First-principles data

We ran r²SCAN+D3(BJ) on Ga2HfZrP4F2 (Imm2) and found that its cell volume per atom is 18.8 Å^3/atom.

We ran DFT-LDA on VN (F-43m) and found that its cell volume per atom is 10.3 Å^3/atom. As measured, VN (Fm-3m) has a volume of 8.79 Å³/atom (diffraction).

We ran SevenNet-l3i5 (machine-learned potential) on AgTcO₄ (I4₁/a, tetragonal) and found that its cell volume per atom is 14.5 Å^3/atom. Experiment gives it a volume of 13.84 Å³/atom (100 K, diffraction).

We ran GGA-PBE on Cd₂TeSe (P-4m2, tetragonal) and found that its cell volume per atom is 32.9 Å^3/atom.

We ran SevenNet-l3i5 (machine-learned potential) on TlBiCl₄ (Cmmm, orthorhombic) and found that its cell volume per atom is 37.3 Å^3/atom.

When rock-salt NaF (Fm-3m, cubic) is calculated with GGA-PBE, the cell volume per atom is 13.0 Å^3/atom. In experiments on it, the volume is 12.44 Å³/atom (303 K, diffraction).

When Y₃Sc₂InN₆ (P2/m, monoclinic) is calculated with r²SCAN, the cell volume per atom is 13.4 Å^3/atom.

We ran SevenNet-0 (machine-learned potential) on Mg₃Zn₂O₅ (C2/m, monoclinic) and found that its cell volume per atom is 9.8 Å^3/atom.

When Hf₂ZrTiCu₄Si₈ (I4mm, tetragonal) is calculated with PET-MAD-S 1.6 (machine-learned potential), the cell volume per atom is 14.8 Å^3/atom.

When Hf₄C₃N (Pm-3m, cubic) is calculated with DFT-LDA, the cell volume per atom is 11.8 Å^3/atom.

When A15 Nb₃Al is calculated with SevenNet-0 (machine-learned potential), the cell volume per atom is 17.7 Å^3/atom.

When AuAlSe₂ (Pmn2₁, orthorhombic) is calculated with PET-MAD-S 1.6+D3(BJ) (machine-learned potential) (remark: doubtful: it relaxed to a cell whose proportions differ from the given one's by over 8%), the cell volume per atom is 24.0 Å^3/atom.

When hexagonal Y₂O₃ (P-3m1, trigonal) is calculated with MACE-MPA-0 (machine-learned potential), the cell volume per atom is 13.9 Å^3/atom. In the lab, Y2O3 (Ia-3) shows a volume of 14.90 Å³/atom (295 K, diffraction).

We ran PET-OMat-S (machine-learned potential) on MnNiAl2 (P4/mmm) and found that its cell volume per atom is 12.6 Å^3/atom.

We ran GGA-PBE on Si₂SnGe (P-4m2, tetragonal) and found that its cell volume per atom is 24.9 Å^3/atom.

We ran revPBE+U on Sn2ZrTiO6 (R3m) and found that its cell volume per atom is 14.3 Å^3/atom.